Calculated properties

## AsSeI in P2₁/c, no. 14
r2SCAN+D4 results
mean atomic volume: 30.9 A^3/atom
experiment: volume = 30.09 Å³/atom (diffraction)

## TiAc₂O₂N₂ in I4/mmm, no. 139
r2SCANh results
net magnetic moment μ: 0.00 μB/atom

## RhAc in Fm3̄m, no. 225
r²SCAN results
mean atomic volume: 27.0 A^3/atom

## EuIF in R3̄m, no. 166
r2SCAN+rVV10 results
remark: the magnetic order is undecided
largest atomic magnetic moment: 6.72 Bohr magnetons
magnetisation μ0M: 0.97 T
energetic preference for ferromagnetism over the lowest-lying alternative ordering: 0.0 meV per magnetic atom

## FeMnO₂ in P4/mmm, no. 123
r2SCAN+U results
density: 5.60 g/cm^3
energy relative to competing phases: 43 meV atom⁻¹

## Ni₃MnH in P6₃/mmc, no. 194
r²SCAN results
mean atomic volume: 9.4 A^3/atom

## B1 lanthanum monotelluride
vdW-DF3-opt2 results
net magnetic moment μ: 0.00 μB/atom

## Cr₂BaF₁₂ in R3̄, no. 148
r2SCAN+U results
E_form: -2.73 eV per atom

## CrYCl₆ in R3, no. 146
r2SCAN+rVV10 results
E_form: -2.12 eV per atom

## Fe₄BaRbAs₄ in P4/mmm, no. 123
r²SCAN results
net magnetic moment μ: 0.00 μB/atom

## NiRe₂P in I4̄, no. 82
r²SCAN results
theoretical energy band gap: 0.00 eV

## cesium lead bromide (CsPbBr₃) in Cmcm, no. 63
r²SCAN results
mean atomic volume: 38.9 A^3/atom
experiment: CsPbBr3 (Pnma): volume = 39.66 Å³/atom (293 K, diffraction)

## YBF₆ in I4̄, no. 82
r²SCAN results
mean atomic volume: 13.5 A^3/atom

## CrSbTe in P2₁3, no. 198
GGA-PBE results
mean atomic volume: 24.6 A^3/atom

## CrTlCl₃ in C2/c, no. 15
r²SCAN results
net magnetic moment μ: 0.00 μB/atom

## PtCoO₃ in R3c, no. 161
r2SCAN+U results
density: 9.45 g/cm^3

## RbAlO₄H₄ in I4̄, no. 82
r2SCAN+rVV10 results
net magnetic moment μ: 0.00 μB/atom

## sodium orthostannate (Na₄SnO₄) in P1̄, no. 2
HSE06 results
theoretical energy band gap: 3.77 eV

## Fe₂La₂Si₂C in C2/m, no. 12
r²SCAN results
density: 5.92 g/cm^3
energy relative to competing phases: -18 meV atom⁻¹
cohesive energy: 5.39 eV per atom
DOS at the Fermi level: 0.23 per eV per atom

## PdSe₂Br₆ in P1̄, no. 2
r2SCAN+rVV10 results
density: 4.55 g/cm^3
energy relative to competing phases: 5 meV atom⁻¹
cohesive energy: 2.32 eV per atom

## LuNi4Sn in F-43m
GGA-PBE results
density: 10.19 g/cm^3
energy relative to competing phases: 3 meV atom⁻¹
cohesive energy: 4.79 eV per atom
DOS at the Fermi level: 0.79 per eV per atom

## Cs₂Mn₂O₉Se₂ in R3m, no. 160
r2SCAN+U results
net magnetic moment μ: 0.00 μB/atom

## VOsP in Pnma, no spin
r²SCAN results
mean atomic volume: 13.2 A^3/atom

## Hg₃B₄O₈ in P1̄, no. 2
r2SCAN+rVV10 results
mean atomic volume: 12.7 A^3/atom